Computed values

As4Ga3In4N3 (space group R3m, #160) by r2SCAN → density 5.908 g cm⁻³, average nearest-neighbour interatomic distance 2.263 Å, unit-cell edge length a 3.839 Å, length of lattice vector c 66.72 Å, average N-site bond length (4 nearest neighbors) 2.232 Å
cubic BaO3Ru by HSE06 (remark: doubtful) → magnetic moment per atom 0.41 Bohr magnetons per atom [experiment: saturation moment per atom = 0.16 μB (3C cubic perovskite)]
HfSSc (space group P4/nmm, #129) by r2SCAN → ρλ figure of merit for c-axis transport 25.29 10⁻¹⁶ Ω m²
AgAuNa2Se2 (space group P-6m2, #187) by v2-sregTM → DOS near E_F (about ±0.2 eV) 0.034 states/eV per atom
NbO-type NW, +1% biaxial strain in the (001) plane by PBEsol → ρλ figure of merit for c-axis transport 11.19 10⁻¹⁶ Ω m², strain-induced change in total energy 6.524 meV per atom, average in-plane stress (tensile positive) 8.928 GPa
CdHg4S3Te2 (space group Cm) by r2SCAN → largest normal-mode wavenumber at the simulation cell's Brillouin-zone center 271.7 cm⁻¹
Hf2InN (space group R-3m, #166) by RPA@r2SCAN → enthalpy of formation -1.00 eV atom⁻¹
CrIr3 (space group R-3m, #166) by PBEsol → volume 13.5 Å^3/atom
AuKNaP (space group Ama2, #40) by DD-r2SCANH+SOC → computed energy band gap 1.51 eV
BrF2Na (space group P6_3/mmc, #194), -1.5% uniaxial strain along [0001] by LDA → computed direct band gap 1.420 eV
Ni3Si (space group Pm-3m) by LDA → DOS near E_F (about ±0.2 eV) 0.522 states/eV per atom, average Fermi velocity 1.542 10⁵ m/s
orthorhombic CuGeO3 by r2SCAN+rVV10 (remark: not the ground state) → lowest optical phonon frequency at Γ (imaginary shown as negative) 58.20 cm⁻¹